DFT results

SOGGA run on TlAt (Fm-3m) (remark: doubtful) finished: mean high-frequency relative permittivity = 8.699, n_avg (long-wavelength limit, mean over directions) = 2.949
GGA-PBEsol run on Mg3HgTeSe3 (R3m, No. 160) (remark: doubtful) finished: mean high-frequency relative permittivity = 6.534, n_avg (long-wavelength limit, mean over directions) = 2.556
r²SCAN run on zinc blende cadmium telluride, +2.25% shear strain between [001] and [110] (remark: doubtful) finished: mean high-frequency relative permittivity = 7.535, average κL at 300 K = 6.412 W/(m·K), directionally averaged lattice thermal conductivity at 300 K without isotope scattering = 6.546 W/(m·K), n_avg (long-wavelength limit, mean over directions) = 2.745 [experimental value: unstrained CdTe (F-43m): thermal conductivity = 5.28 W/(m K) (295 K, photopyroelectric diffusivity and effusivity); unstrained CdTe (cubic, F-43m): electronic permittivity = 7.2; unstrained CdTe (zincblende, F-43m): refractive index = 2.75 (at 1400 nm, 300 K)]
GGA-PBEsol run on Hg2BeMgS4 (I-42m, No. 121) (remark: doubtful) finished: mean high-frequency relative permittivity = 7.088, n_avg (long-wavelength limit, mean over directions) = 2.662
SOGGA run on Pb2TlKBr6 (R3, No. 146) (remark: doubtful) finished: mean high-frequency relative permittivity = 4.660, n_avg (long-wavelength limit, mean over directions) = 2.159
r²SCAN run on RbK5Te2F2 (I4/mmm, No. 139) finished: mean high-frequency relative permittivity = 3.368, n_avg (long-wavelength limit, mean over directions) = 1.835, linear birefringence (e-ray index minus o-ray index) = -0.001
r²SCAN run on InTl2KBr4 (P2/m, No. 10), -2.4% biaxial strain in the (100) plane, other dimensions held finished: mean high-frequency relative permittivity = 4.435, n_avg (long-wavelength limit, mean over directions) = 2.106
GGA-PBEsol run on ZnCdSeTe (I212121, No. 24) (remark: doubtful) finished: mean high-frequency relative permittivity = 8.691, average κL at 300 K = 4.401 W/(m·K), directionally averaged lattice thermal conductivity at 300 K without isotope scattering = 4.471 W/(m·K), n_avg (long-wavelength limit, mean over directions) = 2.948
r²SCAN run on SrCaGaSbO6 (I-4) finished: mean high-frequency relative permittivity = 3.947, n_avg (long-wavelength limit, mean over directions) = 1.987, linear birefringence (e-ray index minus o-ray index) = 0.016
r²SCAN run on Zn2Si2AsP3 (C2, No. 5) finished: mean high-frequency relative permittivity = 9.842, n_avg (long-wavelength limit, mean over directions) = 3.137
HLE16 run on strontium stannate (Pm-3m, No. 221), at 10 GPa finished: mean high-frequency relative permittivity = 3.540, n_avg (long-wavelength limit, mean over directions) = 1.881, linear birefringence (e-ray index minus o-ray index) = 0.000
GGA-PBEsol run on Sb2Ge2O7 (C2/m, No. 12), at 12 GPa (remark: doubtful) finished: mean high-frequency relative permittivity = 5.853, n_avg (long-wavelength limit, mean over directions) = 2.419
r²SCAN run on CaBaSeS (P1, No. 1) finished: mean high-frequency relative permittivity = 4.798, n_avg (long-wavelength limit, mean over directions) = 2.191
DFT-LDA run on PdNaCsH2 (I4mm, No. 107) (remark: doubtful) finished: mean high-frequency relative permittivity = 11.00, n_avg (long-wavelength limit, mean over directions) = 3.317
GGA-PBEsol run on ZnCd4Te5 (I-4m2, No. 119) (remark: doubtful) finished: mean high-frequency relative permittivity = 9.085, average κL at 300 K = 4.246 W/(m·K), lattice thermal conductivity perpendicular to the c axis at 300 K = 4.634 W/(m·K), directionally averaged lattice thermal conductivity at 300 K without isotope scattering = 4.307 W/(m·K), n_avg (long-wavelength limit, mean over directions) = 3.014
r2SCAN+D3(BJ) run on lithium azide (C2/m, No. 12) finished: mean high-frequency relative permittivity = 2.795, n_avg (long-wavelength limit, mean over directions) = 1.672